First-principles data

AlB5N6 in Amm2, orthorhombic by PBE+D3 → formation enthalpy -1.06 eV/atom
Ag2AlLi in P4/mmm, tetragonal, P4/mmm-ordered, unlike-pair fraction 33% by GGA-PBE → volume 16.0 Å³ per atom; vs lab value: Ag2AlLi (Fm-3m): volume 15.74 Å³/atom (diffraction)
BaP2Pb2 in P-3m1, trigonal by PET-OMat-S (machine-learned potential) → stiffness matrix element C44 3.95 GPa, ν_H 0.330, longitudinal wave velocity of the polycrystalline aggregate 2.688 km s⁻¹, v_t (polycrystal) 1.355 km s⁻¹, Debye temperature derived from elastic moduli 141.9 K
AlAs2In3P2 in R3m, rhombohedral, lattice fixed to that of Ga3AlP2As2 by TPSS → m_h* (harmonic average over directions) 0.223 m_e